PBE0 gives alpha-GeTe (R3m, #160) a calculated smallest direct band-gap energy E_g,dir of 1.60 eV.
r2SCAN gives phenakite-type BeLi₂F₄ a calculated smallest direct band-gap energy E_g,dir of 8.57 eV.
HSEsol gives cubanite (Fe₂CuS₃) a calculated smallest direct band-gap energy E_g,dir of 1.96 eV.
vdW-DF3-opt2 predicts that hausmannite (Mn₃O₄) has a calculated smallest direct band-gap energy E_g,dir of 0.74 eV.
HSEsol gives thiospinel Cr₂ZnS₄ a calculated smallest direct band-gap energy E_g,dir of 1.59 eV.
HSEsol gives Cs2Ag2TiS4 (P42/mcm) a calculated smallest direct band-gap energy E_g,dir of 2.90 eV.
In the lab, GeI2 (P-3m1) shows a band gap of 2.59 eV (optical measurement). DD-RSH-CAM with spin-orbit coupling gives CdI2-type GeI2 (P-3m1) (on the r2SCAN+rVV10 structure) a calculated smallest direct band-gap energy E_g,dir of 2.69 eV.
As measured, ReSi1.75 (alloy, triclinic, P1) has a smallest direct gap of 0.36 eV (298 K, optical measurements). HSE06 gives Re₄Si₇ (Cm, #8) (on the r2SCAN structure) a calculated smallest direct band-gap energy E_g,dir of 0.54 eV.